First-principles data

When Au1 Ni2 Sn4 (R-3m) is measured, a = 4.226 Å (diffraction). At the RPBE level, rhombohedral Au1 Ni2 Sn4 in R-3m shows a cell parameter a of 4.3368 Å and a cell length c of 27.2108 Å.
At the HSE06 hybrid DFT level, the point defect Li_Al in cubic Al1 Ga3 P4 in P-43m (an ordered alloy, with the pure elements as reservoirs) (remark: not checked against measurements) shows a formation energy for EF in the middle of the band gap of 1.79 eV, a most stable charge state with the Fermi level at midgap of -2 e, a formation energy at the VBM for charge state +4 of 2.45 eV, a formation energy at the VBM for charge state 0 of 3.08 eV and a formation energy at the VBM for charge state -2 of 4.07 eV.